First-principles data

formula; symmetry; system; theory; result; experiment
PuCoC2; Amm2; +1.5% biaxial strain in the (001) plane; vdW-DF2; volume 13.7 Å³ per atom; -
Pt₄Cs₂SeS₅; Cm, No. 8; -; HSE06; mean distance from the Cs site to its 6 nearest neighbours 3.672 Å; -
SiF₄; C2/c, No. 15; +2% equibiaxial strain in (001); vdW-DF-C09; volume 12.0 Å³ per atom; unstrained SiF4 (I-43m): volume = 15.83 Å³/atom (diffraction)
RbLiCrO4; P63; -; B1WC; volume 16.3 Å³ per atom; volume = 16.89 Å³/atom (diffraction)
Bi₂Zn₂Cd; P-3m1, No. 164; -; WC; density of states within about 0.2 eV of the Fermi level 0.331 states/eV per atom; -
Cd3Zn2Se3Te2; Cm; -1.5% uniaxial strain along [100]; HSE06; calculated smallest direct gap 1.377 eV; -
D022 InPd₃; -; -; rev-vdW-DF2; calculated band gap 0.00 eV; -
MnTlF₆; R-3, No. 148; -; PBEsol; "elastic constant C13 7.43 GPa; elastic constant C33 35.32 GPa; elastic constant C44 24.79 GPa; largest spin moment on one atom 2.558 μB; Poisson's ratio (Hill average) -0.112; longitudinal speed of sound in a polycrystal 2.057 km/s"; -